crystal, symmetry, theory, result, experiment
orthorhombic CsScTe2, #40, DFT-PBEsol, conduction-band effective mass 1.82 m₀, -
CsLaCdTe3, Cmcm, DFT-HSE06, length of lattice vector a 4.688 Å; lattice constant b 17.22 Å; length of lattice vector c 12.26 Å; D_calc 5.147 g/cc; average nearest-neighbor distance ⟨dNN⟩ 3.086 Å, "a = 4.639, b = 16.702, c = 12.168 Å (293 K, diffraction, on the paper's own axes), density = 5.404 g/cm³ (orthorhombic, calculated from X-ray cell)"